We ran r2SCAN+rVV10 on Ag<sub>2</sub>BeSiSe<sub>2</sub>S<sub>2</sub> (P1) and found that its shear modulus μ is 19 GPa and its Young modulus is 53 GPa.
When lithium chromium titanate (LiCrTiO<sub>4</sub>) (P4<sub>1</sub>22) is calculated with r2SCAN+U, the shear modulus μ is 77 GPa and the Young modulus is 194 GPa.
We ran DFT (PBEsol) on Mg<sub>3</sub>HfPd<sub>4</sub>Cd<sub>2</sub> (C2/m) and found that its shear modulus μ is 37 GPa and its Young modulus is 99 GPa.
We ran r2SCAN+U on manganese orthovanadate (Mn<sub>3</sub>V<sub>2</sub>O<sub>8</sub>) (Cmce) and found that its shear modulus μ is 50 GPa and its Young modulus is 132 GPa.
We ran DFT (r2SCAN) on ThGeTe (I4/mmm) and found that its shear modulus μ is 46 GPa and its Young modulus is 116 GPa.
When Tm<sub>2</sub>ZrN<sub>3</sub> (P-3m1) is calculated with DFT (r2SCAN), the shear modulus μ is 163 GPa and the Young modulus is 390 GPa.
When TlW<sub>3</sub>Te<sub>3</sub> (P6<sub>3</sub>/m) is calculated with r2SCAN+rVV10, the shear modulus μ is 26 GPa and the Young modulus is 66 GPa.
We ran DFT (r2SCAN) on tantalum (Ta) (P2/m) and found that its shear modulus μ is 55 GPa and its Young modulus is 151 GPa. In experiments on Ta (Im-3m), the shear modulus is 68.7 GPa (single crystal, resonant ultrasound spectroscopy) and the Young's modulus is 186 GPa (bulk).
When CuZr<sub>8</sub>N<sub>8</sub>S<sub>5</sub> (P2/m) is calculated with DFT (r2SCAN), the shear modulus μ is 62 GPa and the Young modulus is 163 GPa.
We ran DFT (r2SCAN) on CoRhGe2 (Pmn21) and found that its shear modulus μ is 80 GPa and its Young modulus is 206 GPa.
We ran DFT (r2SCAN) on LiThB4C4 (P4/mnc) and found that its shear modulus μ is 94 GPa and its Young modulus is 238 GPa.
We ran DFT (r2SCAN) on WNi<sub>5</sub>Cu<sub>3</sub> (Pmmn) and found that its shear modulus μ is 89 GPa and its Young modulus is 235 GPa.
We ran DFT (r2SCAN) on MgZnVO<sub>4</sub> (Imma) and found that its shear modulus μ is 77 GPa and its Young modulus is 202 GPa.
We ran DFT (r2SCAN) on CsW<sub>2</sub>O<sub>6</sub> (Cmmm) and found that its shear modulus μ is 57 GPa and its Young modulus is 143 GPa.
We ran DFT (r2SCAN) on YPt5As (P4/mmm) and found that its shear modulus μ is 57 GPa and its Young modulus is 157 GPa.
We ran DFT (r2SCAN) on ScZrNi<sub>6</sub> (P-6m2) and found that its shear modulus μ is 69 GPa and its Young modulus is 183 GPa.